DFT results

formula  symmetry  case  functional  remark  result  expt.
Ga1 In1 N2  P$\bar{4}$m2, No. 115  +4.5% uniaxial strain along [001]  DFT (PBEsol)  -  mean transverse strain -1.613 %  -
As2 Co2 K1  I4/mmm, No. 139  -  DFT (r2SCAN)  -  density 5.322 g/cm³; mean distance to the nearest neighbour 2.505 Å; lattice constant a 3.742 Å; lattice constant c 13.67 Å; mean distance from the K site to its 20 nearest neighbours 3.659 Å  a = 3.81, c = 13.563 Å (ThCr2Si2-type tetragonal, 295 K, powder x-ray diffraction)
Cu2 Ga1 O4 Sc1  P$\bar{3}$m1, No. 164  -  GW (G0W0@PBE)  -  calculated smallest direct gap 2.589 eV  -
Ta2O5  Pmmn  -1.5% biaxial strain in the (010) plane, other dimensions held  DFT (PBE)  -  mean electron mass 0.42 m_e  -
As1 Ga1  P6$_3$/mmc, No. 194  on the lattice of AlAs  DFT (r2SCAN)  -  lowest optical phonon at the zone centre (negative if imaginary) 77.66 cm⁻¹  -
Fe3 S1 Se2  P$\bar{3}$m1, No. 164  -  DFT-LDA  doubtful: it includes the strain energy of another functional's geometry  energy relative to the P-6m2 order -7.065 meV/atom  -
WMoS2Se2  P3m1  -  optB88-vdW  -  elastic constant C33 53.38 GPa; elastic constant C44 13.57 GPa; Poisson's ratio (Hill average) 0.235  -
B8 Co1 Fe5 Ni2  Pm, No. 6  -2% uniaxial strain along [100]  DFT (PBEsol)  -  density of states within about 0.4 eV of the Fermi level 0.620 states/eV per atom; spin polarisation near the Fermi level -45.26 %; largest spin moment on one atom 0.976 μB; energy relative to the unstrained cell 1.347 meV/atom; uniaxial stress, positive in tension -3.065 GPa  -
Cl9 Cs1 W3  P$\bar{3}$, No. 147  -  optB88-vdW  doubtful: the average over energy may be far from the value at the Fermi level itself, and can even change the other way  density of states within about 0.4 eV of the Fermi level 0.395 states/eV per atom  -
Cl6 Cs1 Ge2 Rb1  Pm, No. 6  -1.6% uniaxial strain along [100]  DFT (PBEsol)  doubtful  hole mass (harmonic mean over directions) 1.916 m_e  -
Br1 Cl2 Cs1 Sn1  P4/mmm, No. 123  +3% biaxial strain in the (001) plane  DFT (PBEsol)  -  volume 37 Å³/atom  -
GeZrO4  R-3m  -  MACE-MPA-0+D3(BJ) (machine-learned potential)  doubtful: it relaxed to a cell whose proportions differ from the given one's by over 8%  elastic constant C44 172.1 GPa; Poisson's ratio (Hill average) 0.351; longitudinal speed of sound in a polycrystal 7.183 km/s; transverse speed of sound in a polycrystal 3.442 km/s; elastic Debye temperature 530.9 K  -
Ge1 Se1  -  ultrathin sheet  DFT (PBEsol)  -  electron affinity 3.4 eV  -
Mn5S8  C2/m  -  TPSS  -  density of states within about 0.4 eV of the Fermi level 0.596 states/eV per atom; spin polarisation near the Fermi level -0.62 %; largest spin moment on one atom 2.248 μB  -
ZrWSi4  F222  on the lattice of TiWSi4  DFT (PBEsol)  -  density of states within about 0.2 eV of the Fermi level 0.290 states/eV per atom  -
Bi2 Co1 Ir1 O6  P4mm, No. 99  -  BLYP  -  net moment 0.2 μB/atom  -
zinc-blende GaN  -  -1.2% biaxial strain in the (110) plane  DFT (PBEsol)  -  calculated smallest direct gap 1.778 eV  unstrained GaN (zincblende, F-43m): band gap = 3.3 eV (0 K)
Ge1 Si1  R$\bar{3}$m, No. 166  +1.5% uniaxial strain along [0001]  DFT-LDA  -  energy relative to the unstrained cell 2.367 meV/atom; uniaxial stress, positive in tension 2.439 GPa  -
La2 Ni1 S6 Ti1  Fm$\bar{3}$m, No. 225  -  DFT (PBEsol)  -  density of states within about 0.2 eV of the Fermi level 0.314 states/eV per atom  -
Zn4SbB3O10  Cm  on the lattice of Cd4SbB3O10  PBE+D4  -  calculated band gap 2.0 eV  -
Fe2P-type BaCl$_2$  -  -  PET-OMat-S+D3(BJ) (machine-learned potential)  -  elastic constant C44 16.82 GPa; Poisson's ratio (Hill average) 0.315; longitudinal speed of sound in a polycrystal 3.766 km/s; transverse speed of sound in a polycrystal 1.956 km/s; elastic Debye temperature 211.5 K  -
WC-type VC  -  +2% biaxial strain in the (0001) plane  WC  -  net moment 0.3 μB/atom  -
rock-salt ZrN  Fm$\bar{3}$m, No. 225  -  DFT-LDA  without LO-TO splitting  top optical phonon 513 cm-1  -
calcite-type ZnCO$_3$  -  +1.5% biaxial strain in the (10-10) plane  DFT (PBEsol)  -  mean electron mass 0.67 m_e  -